Computed values

formula & symmetry & functional & average volume per atom [A^3/atom] & measured \\
\hline
MgIn & P4/mmm & PBE & 23.5 & volume = 23.03 Å³/atom (diffraction) \\
AlB$_{5}$O & C2/m, #12 & PBEsol & 8.6 & - \\
GaAlNP & P222$_{1}$, #17 & PBE & 15.5 & - \\
PtPdSi$_{2}$ & Pmc2$_{1}$, #26 & PBE & 15.2 & - \\
Cd6SSeTe4 & P3, #143 & PET-OMat-S+D3(BJ) (machine-learned potential) & 31.9 & - \\
ZnCdSn$_{2}$O$_{6}$ & R3, #146 & r2SCAN & 12.2 & - \\
SnPb$_{3}$Te$_{4}$ & Pm$\bar{3}$m, #221 & r2SCAN+rVV10 & 33.6 & - \\
HfTiSi2 & Pmc21 & PET-OMat-S (machine-learned potential) & 16.1 & - \\